{"formula": "HfZr2TiS8", "sg": "Pm", "case": "sheet, 1 layer", "xc": "HISS", "mean electron mass [electron masses]": 0.54}
{"formula": "tetragonal Ag₃PSe₄", "sg": "I4̄2m", "case": "Au_Ag center (site 1 of 2), 1 in 12", "xc": "r²SCAN", "lattice constant a [Å]": 5.934, "lattice constant c [Å]": 11.38, "mean distance from the doped site to its 4 nearest neighbours [Å]": 2.663, "change in volume per atom [%]": -0.274}
{"formula": "tetragonal BaBi₂", "sg": "I4₁/amd", "xc": "GGA-PBEsol", "density of states within about 0.4 eV of the Fermi level [states/eV per atom]": 0.529}
{"formula": "trigonal GaAl₂N₂As", "sg": "P3m1", "case": "neutral Va_N center (site 1 of 4), 48-atom cell", "xc": "HISS", "density of states within about 0.4 eV of the Fermi level [states/eV per atom]": 0.090}
{"formula": "ZnSiO₃ ilmenite", "case": "Sn_Si center, 7.14% Sn", "xc": "HSE", "computed widest gap near the Fermi level [eV]": 5.561, "computed gap between filled and empty levels [eV]": 5.561}
{"formula": "tetragonal Fe₃Al", "sg": "P4/mmm", "case": "Mo_Fe center (next to 4 Al and 10 Fe), 1 in 24", "xc": "optB88-vdW", "remark": "doubtful: it includes the strain energy of another functional's geometry", "substitution energy [eV]": 0.76}
{"formula": "hexagonal YbZnPb", "sg": "P6₃mc", "case": "(101̄0)-oriented surface, 12.2 Å film", "xc": "DFT-LDA", "remark": "doubtful", "density of states within about 0.2 eV of the Fermi level [states/eV per atom]": 0.438}
{"formula": "tetragonal PdNi₂Sn", "sg": "P4/mmm", "case": "Ag_Pd center, 1 in 8", "xc": "HSE", "remark": "doubtful: it includes the strain energy of another functional's geometry", "substitution energy [eV]": 1.07}
{"formula": "tetragonal SrMnSb₂", "sg": "P4/nmm", "case": "(100)-oriented surface, 4.4 Å film", "xc": "r²SCAN", "remark": "not the ground state; doubtful: it includes the strain energy of another functional's geometry", "surface energy [J/m²]": 0.55}
{"formula": "orthorhombic BaPd₄B", "sg": "Pnma", "xc": "r2SCAN+SOC", "remark": "doubtful: it includes the strain energy of another functional's geometry", "energy of formation [eV per atom]": -0.53}
{"formula": "Ti2PdS6", "sg": "P-1", "xc": "MS-B86bl", "mean electron mass [electron masses]": 0.32}
{"formula": "orthorhombic FeZn₂", "sg": "Cmcm", "case": "(010)-oriented surface, 13.9 Å film", "xc": "HSE", "computed band gap [eV]": 0.00}
{"formula": "hexagonal Ir", "sg": "P6₃/mmc", "case": "(0001)-oriented surface, 11.1 Å film", "xc": "HSE", "remark": "doubtful: it includes the strain energy of another functional's geometry", "surface energy [J/m²]": 2.84}
{"formula": "orthorhombic CuGe₂P₃", "sg": "Imm2", "case": "neutral Va_Cu center, 30-atom cell, from the pure elements", "xc": "GGA-PBEsol", "defect formation energy [eV]": 1.27}
{"formula": "hexagonal WRh₃", "sg": "P6₃/mmc", "case": "La_W center, 1 in 6", "xc": "r²SCAN", "density of states within about 0.4 eV of the Fermi level [states/eV per atom]": 0.703}
{"formula": "hexagonal Mg₁₂Zn₂InGa₃", "sg": "P6̄", "xc": "vdW-DF-C09", "remark": "doubtful: it includes the strain energy of another functional's geometry", "energy of mixing from Mg6ZnGa2 and Mg6ZnIn2 in the P-62m structure [meV/atom]": 0.218}
{"formula": "Rh5Cu", "sg": "P4/mmm", "case": "(101) surface, 10.4 Å film", "xc": "rev-vdW-DF2", "remark": "doubtful: it includes the strain energy of another functional's geometry", "surface energy [J/m²]": 2.60}
{"formula": "tetragonal GdMn₂Si₂", "sg": "I4/mmm", "xc": "HSE03", "density of states within about 0.2 eV of the Fermi level [states/eV per atom]": 0.354, "spin polarisation near the Fermi level [%]": -11.47, "largest spin moment on one atom [μB]": 7.112}
{"formula": "trigonal TiMo₃S₄Se₄", "sg": "P3m1", "case": "Cl_S center (site 1 of 4), 1 in 16", "xc": "r2SCAN+D3(BJ)", "density of states within about 0.4 eV of the Fermi level [states/eV per atom]": 0.242}
{"formula": "PbTe", "case": "thin film exposing the (112̄0) face, about 11 Å thick", "xc": "HSE", "computed smallest direct gap [eV]": 0.172}
{"formula": "trigonal Pt₃Au₂", "sg": "P3̄m1", "case": "Cd_Au center, 1 in 14", "xc": "GGA-PBEsol", "substitution energy [eV]": -1.00}
{"formula": "Nb2RhAl3", "sg": "P63/mmc", "xc": "PET-OMat-S (machine-learned potential)", "elastic constant C44 [GPa]": 103.0, "highest zone-centre vibration of the computed cell [cm⁻¹]": 499.5, "Poisson's ratio (Hill average)": 0.241, "longitudinal speed of sound in a polycrystal [km/s]": 6.547, "transverse speed of sound in a polycrystal [km/s]": 3.824, "elastic Debye temperature [K]": 504.4}
{"formula": "Au3Ag4", "sg": "C2/m", "xc": "HISS", "density of states within about 0.2 eV of the Fermi level [states/eV per atom]": 0.201}
{"formula": "rhombohedral YRhH₆", "sg": "R3̄m", "case": "Er_Y center, 1 in 4", "xc": "GGA-PBEsol", "computed widest gap near the Fermi level [eV]": 0.717, "computed gap between filled and empty levels [eV]": 0.000}
{"formula": "orthorhombic Y₂LuSc₃Pd₆", "sg": "Immm", "xc": "HSE", "energy of formation [eV per atom]": -1.02}
{"formula": "Pd2Au5Ag2", "sg": "C2/m", "case": "(100) surface, 8.5 Å film", "xc": "HISS", "remark": "doubtful: it includes the strain energy of another functional's geometry", "surface energy [J/m²]": 1.22}
{"formula": "rhombohedral BaHfS₃", "sg": "R3̄c", "case": "(101̄0)-oriented surface, 8.1 Å film", "xc": "HSEsol", "ionization potential [eV]": 6.69}
{"formula": "hexagonal Sc₃Ir₂In₃", "sg": "P6̄2m", "case": "neutral Va_Sc center, 24-atom cell", "xc": "MS-PBEl", "density of states within about 0.4 eV of the Fermi level [states/eV per atom]": 0.658}
{"formula": "wolframite-type ScNbO₄", "case": "Pb_Nb center, 1 in 4", "xc": "HSE", "computed widest gap near the Fermi level [eV]": 3.564, "computed gap between filled and empty levels [eV]": 0.172, "net spin moment of the cell [μB]": 1, "largest spin moment on one atom [μB]": 0.308, "observed": "undoped ScNbO4 (monoclinic wolframite-type, P2/c): band gap = 4.8 eV (powder, UV-vis diffuse reflectance)"}
{"formula": "Ir₃Rh", "case": "thin film exposing the (111) face, about 9 Å thick, with Fe for the outermost Rh", "xc": "GGA-PBEsol", "work function [eV]": 5.51}
{"formula": "WMo₃Se₄Te₄", "case": "neutral Mo_Se center (site 3 of 4) in a sheet, 72-atom cell", "xc": "r2SCAN+D3(BJ)-ATM", "remark": "doubtful: the cell isn't fully relaxed", "ionization potential [eV]": 4.81}
{"formula": "trigonal MgCdHgS₃", "sg": "P3m1", "case": "Ga_Hg center (site 2 of 2), 1 in 6", "xc": "r²SCAN", "lattice constant a [Å]": 4.128, "lattice constant c [Å]": 19.96, "mean distance from the doped site to its 4 nearest neighbours [Å]": 2.305, "change in volume per atom [%]": -0.501}